DFT results

We ran GW (G0W0 from PBE) on LaYAl2O6 (R32) and found that its calculated energy gap is 6.9 eV.
When WMoS2Se2 (P-6m2) (ε_biax = +0.5% in the (0001) plane) is calculated with GFN1-xTB (tight binding) (remark: doubtful: it relaxed to a cell whose proportions differ from the given one's by over 8%), the E_strained − E_unstrained is 0.540 meV atom⁻¹ and the mean in-plane stress σ∥ (positive = tensile) is 0.941 GPa.
When AlMoN2 (P-3m1) is calculated with DFT (LDA), the near-Fermi-level density of states (DOS, window half-width ≈ 0.2 eV) is 0.275 states/eV per atom and the average band velocity magnitude at EF is 6.607 10⁵ m/s.
When Ba2RuTaO6 (P4/mmm) is calculated with HSEsol, the maximum site-projected spin moment is 0.794 Bohr magnetons.
When HfZr2TiO8 (C222) (under uniaxial strain of -1% in the [100] direction) is calculated with MACE-MPA-0 (machine-learned potential), the volume is 14 Å³ per atom.
We ran DFT (LDA) on a free-standing 2D crystal of ZrSnTe4 and found that its formation energy per atom is -0.4 eV/atom.
When SnCrO5 (Pm) is calculated with DFT-PBEsol (remark: doubtful), the average electron effective mass is 0.84 m_e.
When Ba6SiGeO10 (I-42m) (ε_biax = -0.5% in the (110) plane) is calculated with rigid-ion Morse (force field), the volume is 17 Å³ per atom.
We ran DFT-PBEsol on Na2VNbO6 (Fm-3m) and found that its bulk modulus B is 195 GPa.
When Ga2BN2Sb (P3m1) is calculated with LAK, the near-Fermi-level density of states (DOS, window half-width ≈ 0.2 eV) is 0.127 states/eV per atom.
When In3ScO6 (R3) is calculated with DFT (LDA), the calculated smallest valence-to-conduction band gap at the same k-point is 1.999 eV.
In the lab, unstrained Zr3GeO8 (I-42m) shows a volume of 10.91 Å³/atom (diffraction). We ran DFT-PBE on Zr3GeO8 (I-42m) (-1% uniaxial strain along [100]) and found that its volume is 11 Å³ per atom.
When In2GaAlP4 (Cm) is calculated with DFT-PBEsol (remark: without LO-TO splitting), the top zone-centre optical mode is 425 cm⁻¹.
We ran DFT-PBE on InAl3O6 (Cm) and found that its formation energy per atom is -2.6 eV/atom.
When K2Ag2SeTe (P4mm) (-1% biaxial strain in the (001) plane) is calculated with DFT-PBEsol, the E_strained − E_unstrained is 1.076 meV atom⁻¹ and the mean in-plane stress σ∥ (positive = tensile) is -0.477 GPa.
When Pt2In3Al (Cmmm) is calculated with PET-OMat-S (machine-learned potential), the volume is 21 Å³ per atom.